B2 MgY | DFT-PBEsol | electron-phonon mass enhancement parameter λ: 0.539 | electron mean free path at 300 K: 2.666 nm
BN (P-6m2), started as P-6m2 | GW (G₀W₀@PBEsol) | calculated minimum vertical band gap: 6.128 eV [experiment: BN (hexagonal (layered), P63/mmc): smallest direct gap 6.42 eV (film, 300 K, photocurrent excitation spectroscopy)]
ordered Na0.25Li1.75Se (#215) | DFT-PBEsol | effective mass of electrons: 0.39 mₑ
HfTaC2 (P4/mmm) | DFT (LDA) (remark: without LO-TO splitting) | maximum zone-center phonon frequency (no LO-TO splitting): 657 1/cm
MgCdS2 (P3m1) | PET-OMAD-S (machine-learned potential) | cell volume per atom: 24 A^3/atom
marcasite iron disulphide, at 15 GPa | DFT (LDA) (remark: doubtful) | effective mass of electrons: 1.41 mₑ
B2 RhY | DFT (LDA) (remark: without LO-TO splitting) | maximum zone-center phonon frequency (no LO-TO splitting): 147 1/cm
ZrTaC2 (#123) | DFT-PBEsol | cell volume per atom: 12 A^3/atom
sodium zinc antimonide (#129) | DFT-PBE | calculated Eg: 0.0 eV
Au2CuIn (#187) | DFT-PBE | density of states within about 0.2 eV of the Fermi energy: 0.289 states/eV per atom
ceria (cerium(IV) oxide), at 2 GPa | DFT-PBEsol (remark: without LO-TO splitting) | maximum zone-center phonon frequency (no LO-TO splitting): 442 1/cm [experiment: CeO2 (fluorite, Fm-3m) at ambient pressure: highest zone-centre phonon 465 cm⁻¹]
ordered Ga0.5Al0.5N (#166) | DFT-PBEsol | stiffness matrix element C33: 588.1 GPa | stiffness matrix element C44: 147.7 GPa | Poisson's ratio (Voigt–Reuss–Hill average): 0.210 | longitudinal wave velocity of the polycrystalline aggregate: 9.122 km s⁻¹ | transverse elastic wave velocity in the polycrystal: 5.525 km s⁻¹ | Debye temperature from elastic constants: 878.5 K
hexagonal lanthanum oxysulphide | DFT-PBE (remark: doubtful) | effective mass of electrons: 1.06 mₑ
carborundum (#156), -1.5% biaxial strain in the (0001) plane | GFN1-xTB (tight binding) | cell volume per atom: 11 A^3/atom [experiment: unstrained SiC (51-layer polytype, R3m): volume 10.34 Å³/atom (diffraction)]
hcp zinc metal, +2.4% biaxial strain in the (0001) plane | DFT-PBEsol | isotropically averaged Drude plasma energy: 9.326 eV | in-plane Drude plasma frequency: 8.156 eV | c-axis unscreened plasma energy: 11.31 eV | direction-averaged resistivity scaling figure of merit (ρ0λ): 8.232 10⁻¹⁶ Ω m² | (ρλ)_ab: 9.874 10⁻¹⁶ Ω m² | ρ0λ along c: 6.177 10⁻¹⁶ Ω m² [experiment: unstrained Zn (P63/mmc): plasma energy 10 eV]
wurtzite GaN (P63mc), -2% uniaxial strain along [0001] | GW (G₀W₀@PBE) | calculated minimum vertical band gap: 3.170 eV [experiment: unstrained GaN (wurtzite, P63mc): band gap 3.5 eV (300 K)]
NbIr3 (#221), on the lattice of HfIr3 | DFT-PBEsol | density of states within about 0.2 eV of the Fermi energy: 0.407 states/eV per atom | average vF: 5.895 10⁵ m/s | isotropically averaged Drude plasma energy: 5.372 eV | direction-averaged resistivity scaling figure of merit (ρ0λ): 12.55 10⁻¹⁶ Ω m²
LaCu2 (P6/mmm) | r2SCAN+SOC | cell volume per atom: 21 A^3/atom [experiment: volume 20.76 Å³/atom (diffraction)]
MgCu2-type HfMo2 | DFT-PBEsol | electrical resistivity at 300 K: 12 uOhm cm
magnesium aluminum oxide spinel, -3% uniaxial strain along [001] | DFT-PBEsol | calculated Eg: 5.3 eV
ZrLi (Pm-3m) | DFT-PBEsol | electron-phonon mass enhancement parameter λ: 0.595 | electron mean free path at 300 K: 3.152 nm
body-centered cubic vanadium metal, at 6 GPa | DFT-PBEsol | density of states within about 0.2 eV of the Fermi energy: 1.692 states/eV per atom | average vF: 4.190 10⁵ m/s | Hill-averaged shear modulus GH: 37.65 GPa | VRH Young's modulus: 106.8 GPa | stiffness matrix element C11: 323.6 GPa | stiffness matrix element C12: 168.4 GPa [experiment: V (Im-3m) at ambient pressure: C12 119.4 GPa (0 K, adiabatic); V (bcc, Im-3m) at ambient pressure: shear modulus 47 GPa, Young's modulus 131 GPa (average modulus), C11 229 GPa]
diamond (carbon), +1.6% biaxial strain in the (001) plane | DFT-PBEsol | crystal density: 3.450 g/cc | average nearest-neighbor distance ⟨dNN⟩: 1.554 Å | shortest bond length from C to its first coordination sphere: 1.554 Å | distance from carbon to the furthest atom in its first coordination sphere: 1.554 Å | lattice strain Δd/d0 of the (001) planes: -0.419 % [experiment: unstrained C (diamond, Fd-3m): density 3.513 g/cm³ (293 K, gem quality)]
α-quartz silicon dioxide (#152), +1.5% biaxial strain in the (0001) plane | non-SCC DFTB (tight binding) | E_strain: 1.294 meV atom⁻¹ | average in-plane stress (σxx + σyy)/2 (tensile > 0): 1.082 GPa
zinc germanium dinitride (#166), -3.6% biaxial strain in the (0001) plane, other dimensions held | PET-MAD-S 1.6+D3(BJ) (machine-learned potential) | E_strain: 51.31 meV atom⁻¹ | average in-plane stress (σxx + σyy)/2 (tensile > 0): -26.68 GPa
GaAl2N3 (#139), +1% uniaxial strain along [100] | revTPSS | direction-averaged hole mass mh (harmonic mean): 0.712 mₑ | E_strain: 1.197 meV atom⁻¹ | σ_uniaxial (tensile > 0): 4.643 GPa
L12 ScGa3 | DFT-PBE | cell volume per atom: 18 A^3/atom [experiment: volume 17.17 Å³/atom (diffraction)]
AlB2N3 (#119), +1.6% biaxial strain in the (001) plane, other dimensions held | DFT-PBEsol | average nearest-neighbor distance ⟨dNN⟩: 1.664 Å | shortest bond length from B to its first coordination sphere: 1.626 Å | distance from boron to the furthest atom in its first coordination sphere: 1.635 Å
K2NiF4-type caesium tetrachlorocadmate | DFT-PBEsol | ΔHf: -1.7 eV per atom [experiment: formation enthalpy -1326 kJ/mol, or -1.963 eV/atom (powder, 298.1 K, solution calorimetry)]
GaBP2 (P-4m2) | GW (G₀W₀@PBE) | calculated Eg: 1.1 eV
rock-salt silver(I) bromide (#225) | DFT-PBEsol | cell volume per atom: 23 A^3/atom [experiment: volume 24.07 Å³/atom (diffraction)]
CsO3Br (#160) | MACE-MPA-0+D3(BJ) (machine-learned potential) | ΔHf: -1.0 eV per atom [experiment: formation enthalpy -374 kJ/mol, or -0.775 eV/atom (298 K)]